Simulation summary

- BaBi<sub>2</sub>O<sub>4</sub> (R-3m, #166): rev-vdW-DF2 (remark: without LO-TO splitting) highest Γ-point phonon frequency 649 cm⁻¹
- ilmenite CdTiO3 (R-3), at 8 GPa: r2SCAN calculated smallest direct gap 3.682 eV; vs measured: CdTiO3 (R-3): band gap = 4.03 eV (film, 174.85 nm, UV-Vis transmission)
- RbPaF<sub>6</sub> (Cmme, #67), at p = 7.5 GPa: r2SCAN+D3(BJ) (remark: doubtful) direction-averaged hole mass m<sub>h</sub> (harmonic mean) 5.696 mₑ
- chalcopyrite-type CuPN<sub>2</sub>, biaxial ε<sub>∥</sub> = +0.8%, (100) plane: TASK calculated band gap 2.4 eV
- InGaAl8As4P6 (Pm), ε_biax = +1.5% in the (001) plane, all other strains zero: evGW@r2SCAN calculated band gap 2.2 eV
- Au<sub>6</sub>Mn<sub>5</sub> (Immm, #71): MACE-MPA-0 (machine-learned potential) (remark: not the ground state) isotropic shear modulus μ (Hill approximation) 27.45 GPa, E<sub>VRH</sub> 75.50 GPa, Poisson's ratio (Hill) 0.375, polycrystalline P-wave velocity 3.299 km s⁻¹, polycrystalline shear wave velocity 1.474 km s⁻¹, Θ<sub>D</sub> (elastic) 191.0 K
- AgInSn<sub>5</sub> (P4/mmm, #123): HISS+SOC calculated band gap 0.0 eV
- Sc<sub>2</sub>VAsO<sub>8</sub> (I-4, #82): PBEsol (remark: doubtful) direction-averaged hole mass m<sub>h</sub> (harmonic mean) 2.369 mₑ
- chalcopyrite ZnGeAs<sub>2</sub> (I-42d, #122), biaxial ε<sub>∥</sub> = +2%, (100) plane: HSE06 calculated band gap 0.8 eV; vs measured: unstrained ZnGeAs2 (I-42d): band gap = 1.15 eV
- Hf3TiFe8 (R3m), +1.5% biaxial strain in the (10-10) plane: mTASK (remark: doubtful) density of electronic states g(E) within roughly 0.4 eV on either side of the Fermi level 0.463 states/eV per atom, spin polarisation of the electronic states near the Fermi level -6.38 %, maximum atom-resolved spin moment 2.557 Bohr magnetons
- Ti<sub>2</sub>MoNi (Fm-3m, #225): RPA@r2SCAN formation enthalpy -0.2 eV/atom
- Pt16ZrBi (C2/m): PET-OMat-S (machine-learned potential) (remark: without LO-TO splitting) highest Γ-point phonon frequency 186 cm⁻¹
- FeCo<sub>3</sub>Ru<sub>4</sub>Ni<sub>6</sub> (Pm, #6): r2SCAN D<sub>calc</sub> 9.941 g/cm3, average nearest-neighbour interatomic distance 2.496 Å, lattice parameter along the a axis 4.428 Å, b-axis lattice constant 2.580 Å, cell length c 14.54 Å, β (conventional cell) 96.13 degrees
- CaPdAu (Imma, #74): HSE06 calculated band gap 0.0 eV
- NbZn<sub>2</sub> (I4/mmm, #139): PET-OMat-S (machine-learned potential) softest optical mode frequency at q = 0 (negative if unstable) 141.5 cm⁻¹
- 4H-Ag (P6<sub>3</sub>/mmc, #194): HSE06 calculated band gap 0.0 eV; vs measured: Ag (Fm-3m): band gap = 0 eV (a metal, no gap)
- Ge<sub>5</sub>Si<sub>8</sub>C (R3m, #160): r2SCAN density of electronic states g(E) within roughly 0.4 eV on either side of the Fermi level 0.051 states/eV per atom
- Al<sub>4</sub>SiC<sub>4</sub> (P6<sub>3</sub>mc, #186), at p = 1.5 GPa: HSE06 calculated smallest direct gap 2.713 eV, direction-averaged hole mass m<sub>h</sub> (harmonic mean) 1.022 mₑ; vs measured: Al4SiC4 (hexagonal wurtzite-type Al4SiC4, P63mc) at ambient pressure: smallest direct gap = 3.2 eV (phase modulated spectroscopic ellipsometry)
- Fe<sub>5</sub>Co<sub>3</sub> (I4/mmm, #139): MACE-MPA-0 (machine-learned potential) bulk modulus B 215 GPa
- Ti<sub>3</sub>Te<sub>4</sub> (C2/m, #12), at p = 4.5 GPa: PBEsol density of electronic states g(E) within roughly 0.2 eV on either side of the Fermi level 0.707 states/eV per atom
- Mg<sub>2</sub>Zn<sub>5</sub>O<sub>7</sub> (Imm2, #44), Imm2 chemical order, 43% hetero-pairs: HSE06 volume 12 Å3/atom
- ordered Ga<sub>0.4</sub>Al<sub>0.6</sub>N (C2/m, #12): WC (remark: doubtful: it includes the strain energy of another functional's geometry) formation enthalpy -0.8 eV/atom
- BaCu2O2 (I41/amd), -3% biaxial strain in the (110) plane: HSE06 ε<sub>zz</sub> (z normal to the (110) plane) 4.587 %
- K2NiF4-type Ba<sub>2</sub>ZrO<sub>4</sub>, +2% strain applied along the [001] axis: r2SCAN lowest photon energy hν with α ≥ 10 μm⁻¹ 4.634 eV, reflectance R at λ = 589 nm 12.71 %, 589 nm refractive index 2.108, 589 nm extinction coefficient 0.000, 193 nm refractive index 2.321, 193 nm extinction coefficient 1.034